Calculated properties

Task: estimate the RPBE result for In$_{2}$PSb [P3m1, trigonal] (remark: without LO-TO splitting).
Answer: top optical phonon 274 cm-1

Q: What does DFT (PBE) give for B2 nickel monoaluminide [Pm$\bar{3}$m, cubic]?
A: The volume is 12.1 Å³/atom.
Experiment gives NiAl (Pm-3m) a volume of 11.96 Å³/atom (diffraction).

Task: estimate the AM05 result for Cd$_{2}$SeTe [P$\bar{4}$m2, tetragonal] (remark: doubtful: it includes the strain energy of another functional's geometry).
Answer: energy relative to the R3m structure -3.36 meV/atom

Task: estimate the DFT (PBE) result for Er4Fe5Co3 [P-6m2].
Answer: energy of formation -0.16 eV/atom

Task: estimate the PET-OMAD-S (machine-learned potential) result for Al$_{2}$Cr$_{3}$TiC$_{2}$ [P3m1, trigonal] (-1.2% uniaxial strain along [11-20]).
Answer: energy relative to the unstrained cell 1.299 meV/atom and uniaxial stress, positive in tension -3.143 GPa

Q: What does PET-OMat-S (machine-learned potential) give for AlYN$_{2}$ [P3m1, trigonal]?
A: The elastic constant C44 is 33.62 GPa.

Q: What does RPBE give for manganese bismuthide (MnBi) [P6$_{3}$/mmc, hexagonal] (spins alternating (0001) planes)?
A: The net moment is 0.00 μB/atom.
Experimentally, MnBi (NiAs type, P63/mmc) has a saturation moment per atom of 1.9 μB.

Q: What does vdW-DF-cx give for Zn$_{2}$Cd$_{3}$Mg$_{3}$S$_{8}$ [C2/m, monoclinic] (at 4.5 GPa) (remark: doubtful)?
A: The mean electron mass is 0.27 m_e.

Q: What does MACE-MPA-0 (machine-learned potential) give for Co$_{2}$Mo [Fd$\bar{3}$m, cubic] (-0.75% uniaxial strain along [001])?
A: The volume is 12.0 Å³/atom.

Q: What does PW91 give for Ni$_{3}$Mg$_{2}$P [R$\bar{3}$m, rhombohedral] (+1% uniaxial strain along [0001])?
A: The density of states within about 0.2 eV of the Fermi level is 0.518 states/eV per atom.

Q: What does DFT (r2SCAN) give for perovskite lanthanum indium oxide (+1% biaxial strain in the (001) plane)?
A: The calculated band gap is 3.20 eV.

Q: What does DFT (PBE) give for Al$_{2}$Ru$_{3}$Ti [P$\bar{3}$m1, trigonal]?
A: The resistivity times mean free path, ρλ (along c) is 11.63 10⁻¹⁶ Ω m².

Q: What does PBEsol+D3 give for GaInSb$_{2}$ [Ima2, orthorhombic]?
A: The volume is 31.5 Å³/atom.

Task: estimate the PET-OMat-S (machine-learned potential) result for beta-quartz GeO2 [P6222].
Answer: volume 16.8 Å³/atom
In the lab, GeO2 (P42/mnm) shows a volume of 9.26 Å³/atom (diffraction).

Task: estimate the DFT (r2SCAN) result for Hf$_{3}$SrO$_{6}$ [P4/mmm, tetragonal] (on the lattice of SrTi3O6).
Answer: density of states within about 0.2 eV of the Fermi level 0.483 states/eV per atom

Q: What does DFT (PBEsol) give for ScGaIn$_{2}$N$_{4}$ [I$\bar{4}$, tetragonal] (+2.4% biaxial strain in the (100) plane)?
A: The volume is 14.2 Å³/atom.